Benchmark for K2Pt(CN)4Br2 (P21/c)

Volume: calculated: r2SCAN meta-GGA 20.68 Å³/atom | expt.: 20.57 Å³/atom (diffraction)